Calculated properties

PBE predicts that trigonal Sn4SiGe3 (space group P3m1) has a volume of 29.3 Å³/atom. r2SCAN gives trigonal Ag2Mn2B2O7 (space group P-31c) a largest spin moment on one atom of 3.970 μB. WC gives tetragonal KBiF6 (space group P42/mcm) (at 2 GPa) a volume of 16.7 Å³/atom. When KBiF6 (P-4c2) at ambient pressure is measured, the volume is 17.33 Å³/atom (diffraction). PET-MAD-S 1.6 (machine-learned potential) predicts that tetragonal CsRbPb2I6 (space group P4/mmm) has a lowest optical phonon at the zone centre (negative if imaginary) of -29.15 cm⁻¹. HSE06 gives Mg5CdO6 (space group Cm) a calculated band gap of 3.70 eV. PBE gives FeB-type TiSi (-1.5% biaxial strain in the (001) plane) a density of states within about 0.2 eV of the Fermi level of 0.315 states/eV per atom, an energy relative to the unstrained cell of 7.287 meV/atom and a mean in-plane stress, positive in tension of -5.050 GPa. MACE-MPA-0 (machine-learned potential) predicts that tetragonal Pb2HfZrO6 (space group P4/mmm) has a lowest optical phonon at the zone centre (negative if imaginary) of -119.3 cm⁻¹. MACE-MPA-0 (machine-learned potential) gives InGaAl2N4 (space group P-42m) (+3% biaxial strain in the (100) plane) an energy relative to the unstrained cell of 14.71 meV/atom and a mean in-plane stress, positive in tension of 6.212 GPa. PBEsol gives monoclinic CoZrNi2Si4 (space group Pm) a volume of 13.0 Å³/atom. SevenNet-l3i5+D3(BJ) (machine-learned potential) predicts that trigonal GeSSe (space group P3m1) (-2.4% biaxial strain in the (0001) plane) (remark: without LO-TO splitting) has a highest zone-center phonon frequency of 337 cm-1. r2SCAN gives orthorhombic Ta2Nb4AsP5 (space group Imm2) (+2% uniaxial strain along [001]) a volume of 16.3 Å³/atom. PBE+D3(BJ) predicts that rhombohedral InGaS2 (space group R3m) has a mean electron effective mass of 0.16 m_e. PBEsol predicts that tetragonal FeF2 (space group P42/mnm) (+2% uniaxial strain along [110], other dimensions held) (remark: not the ground state) has a net magnetic moment of 1.33 μB/atom. When FeF2 (amorphous) is measured, the saturation moment per atom is 1.3 μB (film, approximate; saturated at high field, below 21 K, magnetization). PBEsol gives orthorhombic KBiZr2O6 (space group Amm2) (at 8 GPa) a volume of 13.6 Å³/atom. r2SCAN+rVV10 predicts that tetragonal Ca4Al2TaNbO12 (space group I4/mmm) (remark: without LO-TO splitting) has a highest zone-center phonon frequency of 1043 cm-1. mBJ gives trigonal Mg2ZnO3 (space group P3m1) (-2.4% biaxial strain in the (0001) plane) a mean electron effective mass of 0.46 m_e.